DFT results

formula & symmetry & system & theory & remark & result & lab value \\
\hline
nickelskutterudite (NiAs$_3$) & Im-3 & - & PBEsol & - & formation energy -0.20 eV per atom & - \\
monoclinic Co$_5$Pd$_3$ & Pm & - & SevenNet-l3i5 (machine-learned potential) & - & formation energy 0.02 eV per atom & - \\
Ga3AsSb2 & Cm & Imm2 order & PET-MAD-S 1.6 (machine-learned potential) & - & volume 26.7 Å³ per atom & - \\
hexagonal ordered Ba$_{0.5}$Ca$_{0.5}$MnO$_3$ & P-6m2 & - & PBE & doubtful: the gap is so narrow that the bands may be inverted & electron effective mass 0.80 electron masses & - \\
rock-salt CdS & Fm-3m & started as Pmmn & PBE+D3(BJ) & - & density 5.995 g/cm³; mean distance to the nearest neighbour 2.715 Å; lattice constant a 5.429 Å; shortest distance from Cd to another atom 2.715 Å & a = 5.464 Å (powder); CdS (hexagonal, P63mc): density 4.826 g/cm³ (single crystal, 298 K) \\
cubic CsPbF3 & Pm-3m & - & PBEsol & - & volume 22.2 Å³ per atom & volume 22.12 Å³/atom (diffraction) \\
Cr4ZnSiC2 & P-6m2 & +1.6% biaxial strain in the (0001) plane, other dimensions held & r²SCAN & - & density of states within about 0.2 eV of the Fermi level 0.617 states/eV per atom & - \\
diamond cubic Si & - & - & r²SCAN & - & volume 20.2 Å³ per atom & volume 20.02 Å³/atom (298 K, diffraction) \\
tetragonal La$_2$ScAlO$_6$ & P4/mmm & at 6 gigapascals & PBE & - & change in volume -3.219 % & - \\
TaPtAl2 & I4/mmm & - & PET-OMAD-S (machine-learned potential) & - & lowest optical phonon at the zone centre (negative if imaginary) 87.03 cm⁻¹ & - \\
orthorhombic NbW$_2$MoSe$_8$ & Pmm2 & - & rev-vdW-DF2 & - & volume 20.9 Å³ per atom & - \\
tetragonal Sr$_2$TiNbO$_6$ & P4/mmm & biaxial ε$_∥$ = +2.4%, (110) plane & WC & - & density of states within about 0.2 eV of the Fermi level 0.219 states/eV per atom; energy relative to the unstrained cell 16.81 meV/atom; mean in-plane stress, positive in tension 8.524 GPa & - \\
tetragonal SmMn$_2$Si$_2$ & I4/mmm & biaxial ε$_∥$ = -2%, (001) plane & MACE-MPA-0 (machine-learned potential) & - & lowest optical phonon at the zone centre (negative if imaginary) 148.5 cm⁻¹ & - \\
trigonal ordered ZnS$_{0.5}$Te$_{0.5}$ & P3m1 & - & Stillinger-Weber (force field) & - & volume 24.1 Å³ per atom & - \\
tetragonal ordered Hf$_{0.75}$Zr$_{0.25}$O$_2$ & P-4m2 & biaxial ε$_∥$ = +1.2%, (001) plane & PET-OMAD-S (machine-learned potential) & - & volume 11.1 Å³ per atom & - \\
InBN2 & P3m1 & - & LDA & - & hole mass (harmonic mean over directions) 0.368 m_e & - \\
cubic Ta$_6$PbSn & Pm-3 & - & PBE & - & formation energy 0.13 eV per atom & - \\
ZnO & F-43m & +1.5% uniaxial strain along [111] & Tersoff (force field) & - & energy relative to the unstrained cell 1.236 meV/atom; uniaxial stress, positive in tension 2.281 GPa & - \\
VN & Fm-3m & at 9 GPa & PBEsol & - & lattice constant a 4.039 Å; density 6.546 g/cm³; mean distance to the nearest neighbour 2.020 Å; mean distance from the V site to its 6 nearest neighbours 2.020 Å & VN (B1 rock-salt, Fm-3m) at ambient pressure: density 6.102 g/cm³ (calculated from X-ray lattice constant); VN (Fm-3m) at ambient pressure: a = 4.133 Å (293 K, diffraction) \\
A15 Nb$_3$Au & - & same cell size and shape as Nb$_3$Rh & TPSS & - & density of states within about 0.2 eV of the Fermi level 1.378 states/eV per atom & - \\
delta-WN & P-6m2 & - & LDA & - & volume 9.9 Å³ per atom & volume 10.23 Å³/atom (diffraction) \\
B1 CsCl & - & +1% [111] uniaxial strain & PBEsol & - & energy relative to the unstrained cell 0.112 meV/atom; uniaxial stress, positive in tension 0.107 GPa & - \\
monoclinic ordered Ge$_{0.5}$Si$_{2.5}$N$_4$ & Pm & +1.5% (001) biaxial strain, out-of-plane dimension fixed & GFN1-xTB (tight binding) & - & electron effective mass 0.94 electron masses & - \\
tetragonal InAl$_2$As$_3$ & I-4m2 & same cell size and shape as InAl$_2$Sb$_3$ & PBEsol & without LO-TO splitting & highest zone-center phonon 290 cm⁻¹ & - \\